r2SCAN gives BiRh2Te2 (#194) a magnetic moment of 0.00 μB/atom.

r2SCAN predicts that SmVB4 (#55) (remark: 4f moments left out) has a magnetic moment of 0.00 μB/atom.

PBEsol predicts that Ca4P6N12Te (#217) has a magnetic moment of 0.00 μB/atom.

r2SCAN predicts that Pr2ScPt2 (#148) (remark: 4f moments left out) has a magnetic moment of 0.00 μB/atom.

r2SCAN gives Ag3VS4 (#31) a magnetic moment of 0.00 μB/atom.

r2SCAN gives Cr3Si-type Mo3Al a magnetic moment of 0.00 μB/atom.

r²SCAN+rVV10 predicts that Mg3Ga2S6 (#146) has a magnetic moment of 0.00 μB/atom.

r²SCAN+rVV10 gives KAgThCl6 (P-6) a magnetic moment of 0.00 μB/atom.

r2SCAN predicts that La2Ni2In (#127) has a magnetic moment of 0.00 μB/atom.

r²SCAN+rVV10 gives LiNiGa2 (#225) a magnetic moment of 0.00 μB/atom.

r2SCAN gives Co2TiSi (#225) a magnetic moment of 0.50 μB/atom. When it is measured, the saturation moment per atom is 0.49 μB (L2_1 Heusler, 5 K, SQUID magnetometry).

r2SCAN predicts that PaSiTe (#51) has a magnetic moment of 0.20 μB/atom.

r2SCAN predicts that UFeB4 (Cmmm) has a magnetic moment of 0.00 μB/atom.

r²SCAN+rVV10 predicts that Ce7N8Te2 (#12) has a magnetic moment of 0.00 μB/atom.

r2SCAN gives Pd4InGaAl2 (#4) a magnetic moment of 0.00 μB/atom.

r²SCAN+rVV10 predicts that BaTh4IrPt4 (#63) has a magnetic moment of 0.00 μB/atom.